First-principles data

Compound, Space group, Case, Method, Result, measured
HfPt2O6, "P-31m, No. 162", -, HISS, calculated direct band gap 4.381 eV, -
Sc2InN3, "Pmmn, No. 59", "(010) surface, 9.1 Å thick film", HSEsol, calculated direct band gap 2.479 eV, -
BaCu2Sb2Se6, "P-1, No. 2", -, DFT-HSE06, calculated direct band gap 1.399 eV, -
Rb2NaRhBr6, -, "(10-10) thin film, about 13 Å thick, orientation given in the ordered crystal's axes, with thallium in place of the outermost rubidium", DFT-HSE06, calculated direct band gap 2.948 eV, -
ordered In0.2Ga0.8Sb, "I-4, No. 82", -, DFT-HSE06, calculated direct band gap 0.606 eV, -
WMoS2Se2, Pmc21, "sheet, 2 layers", HSE06+D3(BJ), calculated direct band gap 2.008 eV; harmonic mean of the directional hole effective masses 1.064 m0, "WMoS2Se2 (alloy, P63/mmc): optical gap = 1.74 eV (nanostructure, UV-Vis absorbance)"
BaNiAuP, "P4/nmm, No. 129", "(101) surface, 3.7 Å thick film", DFT-r2SCAN, calculated direct band gap 0.463 eV, -
Sc3InGaN5, "Imm2, No. 44", "(010) surface, 6.8 Å thick film", HISS, calculated direct band gap 2.559 eV, -
AuSbTe, C2/c, -, DFT-HSE06, calculated direct band gap 0.864 eV, -
ZrTiAs2Te2, "Imm2, No. 44", "(100) surface, 3.6 Å thick film", DFT-HSE06, calculated direct band gap 0.418 eV, -
germania, "Pnma, No. 62", "(100) surface, 7.2 Å thick film", HSE12, calculated direct band gap 4.840 eV, "bulk GeO2 (rutile, P42/mnm): band gap = 4.68 eV"
orthorhombic KCNS, -, "(010) surface, 6.6 Å thick film", HSE06@PBE, calculated direct band gap 5.510 eV, -
Cs2OsO2Cl4, "I4/mmm, No. 139", "(100) surface, 7.2 Å thick film", DFT-HSE06, calculated direct band gap 3.443 eV, -
BaCaSi, Pnma, "(100) surface, 4.2 Å film", DFT-HSE06, calculated direct band gap 0.730 eV, -
silver aluminium sulfide, "Pna2_1, No. 33", -, HISS, calculated direct band gap 3.894 eV, "AgAlS2 (chalcopyrite, I-42d): band gap = 3.13 eV"
LaLu2AlO6, "Pmn2_1, No. 31", "(110) surface, 9.3 Å thick film", DFT-HSE06, calculated direct band gap 3.642 eV, -
Cd4ZnSeTe4, "R3m, No. 160", "(11-20) surface, 8.9 Å thick film", vdW-DF3-opt2, calculated direct band gap 1.271 eV, -
Ti2N2S, Cmc21, -, DFT-HSE06, calculated direct band gap 2.206 eV, -
ScInS3, "Cmc2_1, No. 36", -, HISS, calculated direct band gap 3.411 eV; harmonic mean of the directional hole effective masses 0.782 m0, -
CsAg3Se2, "C2/m, No. 12", -, DFT-HSE06, calculated direct band gap 0.988 eV, -
LiAlP2S6, "C2/c, No. 15", -, HSEsol, calculated direct band gap 3.859 eV, -
Cu2HgGeSSe3, "Cm, No. 8", "(010) surface, 4.0 Å thick film", HSE12s, calculated direct band gap 2.171 eV, -
Zn2ZrF8, "C2/m, No. 12", "(001) surface, 12.8 Å thick film", WC, calculated direct band gap 4.976 eV, -
AuAlS2, P2/c, -, DFT-r2SCAN, calculated direct band gap 1.692 eV, -